## PtPdS2(110) (Pmm2), 12.1 Å thin film
PBE results
electron affinity: 5.08 eV

## HgPbSeTe (P6_3mc), 2D form, 1 ML
PBE+D3 results
remark: doubtful
electron affinity: 5.32 eV

## GaTlSeTe(100) (P4/mbm), 8.5 Å thin film
PBE results
electron affinity: 4.68 eV

## CdTe, thin film exposing the (110) face, approximately 9 Å thick, with Se on the outermost Te sites
PBEsol+D3(BJ) results
electron affinity: 4.47 eV

## zinc-blende TiC(110) (F-43m), 8.4 Å thin film
PBE results
electron affinity: 3.33 eV

## BiNbLi2O6(11-20) (R-3), 7.8 Å thin film
PBEsol results
electron affinity: 6.00 eV

## rutile GeO2(001), 7.3 Å thin film
HSE06@PBE results
electron affinity: 6.49 eV

## ferroelectric TaLiO3(11-20) (R3c), 7.7 Å thin film
LDA results
electron affinity: 4.31 eV

## TiO2-II(100) (Pbcn), 9.1 Å thin film
PBEsol results
electron affinity: 5.34 eV
experiment: TiO2 (rutile, P42/mnm): electron affinity 4 eV (single crystal, vacuum-reduced n-type, derived using Au work function 4.9 eV, Au Schottky barrier height)

## HfTiO4 (P21), (001) surface, 10.2 Å film
LDA+U results
electron affinity: 1.47 eV

## Si2N2O(110) (Cmc2_1), 14.2 Å thin film
HSE06@PBE results
electron affinity: 2.40 eV

## TaBiO4(110) (I4_1/amd), 5.3 Å thin film
HSE06@PBE results
electron affinity: 3.88 eV

## GaP(110), 7.7 Å thin film
PBE results
electron affinity: 4.08 eV
experiment: electron affinity 3.74 eV ((110) face, photoemission ionisation energy less the band gap)

## ordered Ga0.5Al0.5As0.5Sb0.5(11-20) (P3m1), 4.2 Å thin film
HSE06@PBE results
electron affinity: 3.46 eV

## GaSb(110), 6.6 Å thin film
PBE results
electron affinity: 4.47 eV
experiment: electron affinity 4.06 eV (single crystal, (110) face, photoelectric threshold minus gap)

## CuPt-ordered InAs0.5Sb0.5(11-20), 4.5 Å thin film
PBEsol results
electron affinity: 3.71 eV

## SiO2(010) (Cc), 4.3 Å thin film
LDA results
electron affinity: 3.16 eV
experiment: SiO2 (phase not stated): electron affinity 0.9 eV

## ordered Sn0.25Ge0.75(11-20) (R3m), slab thickness 4.2 Å, H-passivated
PBE results
electron affinity: 3.42 eV

## Si5C(100) (I-4m2), slab thickness 5.4 Å, H-passivated
PBE results
electron affinity: 3.71 eV

## Be2PI (R3m), 2D form, 2-layer
PBE+D3(BJ) results
remark: doubtful
electron affinity: 4.65 eV

## InI (Cmcm), (010) surface, 12.5 Å film
PBE0@PBE results
electron affinity: 2.69 eV

## ordered Mg0.2Cd0.2Zn0.6Se(100) (Imm2), 4.1 Å thin film
r2SCAN results
electron affinity: 3.36 eV

## ordered In0.5Ga0.5N(11-20) (R3m), 6.8 Å thin film
PBE results
electron affinity: 4.55 eV

## Ga3ScC3(11-20) (P-6m2), 6.9 Å thin film
PBEsol results
electron affinity: 3.49 eV